DFT results

We ran DFT-HSE06 on trigonal BeZnO2 (11-20) (No. 156) (film 8.9 angstroms in thickness) and found that its calculated smallest valence-to-conduction band gap at the same k-point is 4.079 eV.
We ran DFT-PBE on trirutile MgTa2O6 (001) (film 9.2 angstroms in thickness) and found that its calculated smallest valence-to-conduction band gap at the same k-point is 2.646 eV. Experimentally, MgTa2O6 (P42/mnm) has an optical gap of 4.28 eV (at an unstated temperature, from the absorption edge in transmission, on a single crystal).